MnSb2F12, sheet, +0.75% uniaxial strain in its plane, at right angles to a shortest lattice vector
functional: r2SCAN+rVV10
largest local magnetic moment (spin contribution): 4.256 μ_B

ordered Hf0.5Zr0.5Ge in #123
functional: DFT (PBE)
Debye temperature derived from elastic moduli: 290.9 K

WMoSe4 in P-6m2
functional: HSEsol
calculated energy gap: 1.35 eV
experiment: Mo0.5W0.5Se2 (monolayer, P63/mmc): optical gap = 1.65 eV (monolayer, 12 K, photoluminescence)

Y2Se2Te in #119
functional: DFT (PBE)
elastic constant C44: -56.56 GPa

RbAgF3 in #221, uniaxial [111] strain of +0.5%
functional: DFT-LDA
DOS near EF (about ±0.2 eV): 0.257 states/eV per atom
E(ε) − E(0): 0.046 meV per atom
longitudinal stress in uniaxial tension (+) or compression (−): 0.213 GPa

ordered W0.5Mo0.5 in #166
functional: DFT (PBEsol)
DOS near EF (about ±0.2 eV): 0.756 states/eV per atom
average Fermi velocity: 6.874 10⁵ m/s
total energy with respect to the CsCl structure type: 412.7 meV per atom

Ca2SbTaO6 in #87, at 2 GPa
functional: DFT (PBE)
orientationally averaged effective hole mass (harmonic average): 0.379 m_e

AlCl3 in R-3c
functional: GW (G0W0 from PBE)
calculated energy gap: 5.46 eV

ordered Ge0.5Si0.5O2 in #216
functional: PBE+U
VRH shear modulus G: 39.78 GPa
E_Hill: 108.0 GPa
elastic constant C11: 154.0 GPa
elastic constant C12: 112.0 GPa
elastic constant C44: 61.01 GPa

Cd3ZnSe4 in P-43m
functional: r2SCAN+D3(BJ)
calculated energy gap: 1.07 eV

ordered Mg0.6Zn0.4O in #166, uniaxial [0001] strain of +3%
functional: DFT-LDA
electron effective mass: 0.28 m_e

ordered W0.5Mo0.5SeTe in #187
functional: r2SCAN meta-GGA
remark: doubtful: it includes the strain energy of another functional's geometry
ΔHf: -0.43 eV per atom

Bi3Ge in #8
functional: DFT (PBE)
density: 8.949 g/cm^3
⟨dNN⟩: 2.925 angstrom
a-axis length: 8.051 angstrom
cell parameter along the b axis: 4.338 angstrom
c-axis length: 8.131 angstrom
β angle of the conventional unit cell: 113.9 degrees

ZrRuP in Pnma, -1% uniaxial strain along [001]
functional: PET-MAD-S 1.6 (machine-learned potential)
cell volume per atom: 15.2 Å³ per atom

cobalt monosilicide in #225
functional: RPBE
remark: doubtful: it includes the strain energy of another functional's geometry
ΔHf: 0.18 eV per atom
experiment: CoSi (P213): formation enthalpy = -100 kJ/mol, or -0.52 eV/atom (298 K)

MgCd2ZnS4 in P3m1, +1.6% uniaxial strain along [11-20], other dimensions held
functional: DFT (PBEsol)
⟨dNN⟩: 2.438 angstrom
shortest bond length from Cd to its first coordination sphere: 2.505 angstrom
maximum distance from Cd to its first-shell neighbors: 2.537 angstrom

MoSbF in P-6m2
functional: PBE+D3(BJ)
cell volume per atom: 18.1 Å³ per atom

Ta4AlC3 MAX phase, (0001)-plane biaxial strain: +2.4%
functional: CHGNet 0.3.0 (machine-learned potential)
cell volume per atom: 13.0 Å³ per atom
experiment: unstrained Ta4AlC3 (P63/mmc): volume = 12.64 Å³/atom (293 K, diffraction)

Ta4SnSe10 in #160, (0001)-plane biaxial strain: +2.4%
functional: PBE+D3(BJ)
cell volume per atom: 22.6 Å³ per atom

Y5CoSb3 in #193
functional: DFT (PBE)
magnetic moment per atom: 0.02 μB/atom

Sr2SnNbO6 in #123
functional: DFT-LDA
DOS near EF (about ±0.2 eV): 0.345 states/eV per atom

ordered Mg0.5Cd0.5Se0.75Te0.25 in #156, (0001)-plane biaxial strain: +3.6%
functional: SevenNet-0+D3(BJ) (machine-learned potential)
lowest optical-branch frequency at the BZ center (negative for an imaginary mode): 29.13 cm^-1

NbSn2S6 in #164
functional: rev-vdW-DF2
calculated energy gap: 0.00 eV

ordered Ge0.75Si0.25 in #115
functional: GFN1-xTB (tight binding)
cell volume per atom: 23.7 Å³ per atom

MoRu3 in #194, (0001)-plane biaxial strain: +3%
functional: r2SCAN meta-GGA
relative change in the (0001) interplanar spacing: -2.035 %

MnPtNi6 in Fm-3m, +1.5% uniaxial strain along [001]
functional: SevenNet-l3i5 (machine-learned potential)
E(ε) − E(0): 0.963 meV per atom
longitudinal stress in uniaxial tension (+) or compression (−): 1.812 GPa

ordered Sn0.25Si0.75O2 in #12
functional: rigid-ion Morse (force field)
cell volume per atom: 9.2 Å³ per atom

R8 tin in #148
functional: DFT (PBE)
DOS near EF (about ±0.2 eV): 0.204 states/eV per atom

Sr3HfTi2O9 in P4/mmm
functional: SevenNet-0 (machine-learned potential)
lowest optical-branch frequency at the BZ center (negative for an imaginary mode): -195.6 cm^-1

CuCoAl in Pmmm
functional: PET-OMat-S (machine-learned potential)
ΔHf: -0.03 eV per atom

cesium tetrahydroaluminate in #36
functional: DFT (PBE)
density: 2.677 g/cm^3
⟨dNN⟩: 1.891 angstrom
a-axis length: 3.874 angstrom
c-axis length: 6.842 angstrom
shortest Al nearest-neighbor distance: 1.621 angstrom

In2GaAlAs3P in Cm, -1.2% biaxial strain in the (001) plane
functional: DFT (PBEsol)
orientationally averaged effective hole mass (harmonic average): 0.101 m_e
E(ε) − E(0): 2.544 meV per atom
mean biaxial stress (tension positive): -1.394 GPa